Computed values

According to MACE-MPA-0 (machine-learned potential), Sn4SiGe5 [Imm2] (ε_biax = -1% in the (010) plane) has an average volume per atom of 27.1 Å3/atom.
At the r2SCAN0 level, Rb2MnCl5Br [I4mm] shows an average volume per atom of 27.8 Å3/atom.
According to MACE-MPA-0 (machine-learned potential), La3CuGe3 [Imm2] (ε_biax = -1% in the (001) plane) has an average volume per atom of 24.7 Å3/atom.
At the DFT (r2SCAN) level, In4AuSb2As3 [Imm2] shows an average volume per atom of 30.0 Å3/atom.
At the N12 level, NbVAl [Imma] shows an average volume per atom of 15.2 Å3/atom.
According to PBEsol+D3, RbK4AuSb2 [R-3m] has an average volume per atom of 35.4 Å3/atom.
According to MACE-MPA-0 (machine-learned potential), Ag2ZnSiS4 [Pc] (+3% biaxial strain in the (010) plane) has an average volume per atom of 22.0 Å3/atom.
At the PET-OMAD-S (machine-learned potential) level, Sn2Si3C4Ge [R3m] (at 3 GPa) shows an average volume per atom of 14.1 Å3/atom.
At the DFT (r2SCAN) level, ErSi2 [P6/mmm] (remark: not the ground state) shows an average volume per atom of 18.6 Å3/atom.
According to hybrid DFT (HSE06), Ir6SiGe [I-42m] has an average volume per atom of 13.8 Å3/atom.
In experiments on unstrained BiFeO3 (R3c), the volume is 12.36 Å³/atom (296 K, diffraction). According to TM, R-phase BiFeO3 (ε_[0001] = -0.5%, uniaxial) has an average volume per atom of 12.2 Å3/atom.
At the DFT (PBEsol) level, Si5C2Ge3 [R3m] shows an average volume per atom of 16.4 Å3/atom.
According to GFN1-xTB (tight binding), Ga4AlBAs6 [P3m1] has an average volume per atom of 21.8 Å3/atom.
At the DFT (PBEsol) level, Ce2O2Se [P-3m1] shows an average volume per atom of 18.6 Å3/atom.
According to hybrid DFT (HSE06), Ba2NbO4 [I4/mmm] has an average volume per atom of 16.0 Å3/atom.
As measured, unstrained ZnO (P63mc) has a volume of 11.90 Å³/atom (293 K, diffraction). According to Tersoff (force field), ZnO [P3m1] (ε_biax = +2.4% in the (0001) plane) has an average volume per atom of 12.1 Å3/atom.
According to DFT (r2SCAN), Ga2BN2P [Imm2] has an average volume per atom of 11.6 Å3/atom.
At the r2SCAN+SOC level, V3Pd2 [I4/mmm] shows an average volume per atom of 13.9 Å3/atom.
At the r2SCAN+SOC level, Sr4NiPtCu2P4 [Imm2] (-2% biaxial strain in the (001) plane) shows an average volume per atom of 20.2 Å3/atom.
According to HSE12, RuCoAl [Cmcm] (ε_biax = +0.8% in the (001) plane) has an average volume per atom of 13.4 Å3/atom.
In the lab, unstrained HfO2 (P21/c) shows a volume of 11.53 Å³/atom (diffraction). According to DFT (PBEsol), monoclinic HfO2 [P21/c] (+2% uniaxial strain along [001]) has an average volume per atom of 11.4 Å3/atom.
According to SevenNet-l3i5 (machine-learned potential), CuNiSn4 [R-3m] has an average volume per atom of 22.0 Å3/atom.
At the SevenNet-l3i5 (machine-learned potential) level, Bi2O2S [C2/c] shows an average volume per atom of 19.2 Å3/atom.
At the DFT (r2SCAN) level, L12 NbRu3 shows an average volume per atom of 14.5 Å3/atom.
At the hybrid DFT (HSE06) level, Li5Cl4F [R-3m] shows an average volume per atom of 15.0 Å3/atom.
At the vdW-DF2 level, Sn3Ge6Si [R3m] shows an average volume per atom of 29.9 Å3/atom.
At the mBEEF level, HfNb2Mo3 [Cmmm] shows an average volume per atom of 16.7 Å3/atom.
According to MACE-MPA-0 (machine-learned potential), Rb2CaCl2I2 [I4/mmm] (at 6 GPa) has an average volume per atom of 31.5 Å3/atom.
According to r2SCAN+rVV10, VTaO4 [F222] (remark: not the ground state) has an average volume per atom of 12.0 Å3/atom.
Experiment gives AgAlO2 (P63/mmc) a volume of 11.09 Å³/atom (diffraction). According to vdW-DF2, AgAlO2 [I-42d] has an average volume per atom of 13.7 Å3/atom.
In experiments on unstrained PtSn (P63/mmc), the volume is 19.81 Å³/atom (diffraction). At the DFT (r2SCAN) level, NiAs-type PtSn [P63/mmc] (-0.75% biaxial strain in the (0001) plane) shows an average volume per atom of 20.1 Å3/atom.
According to DFT (PBEsol), MgTlAs [P4/nmm] has an average volume per atom of 24.5 Å3/atom.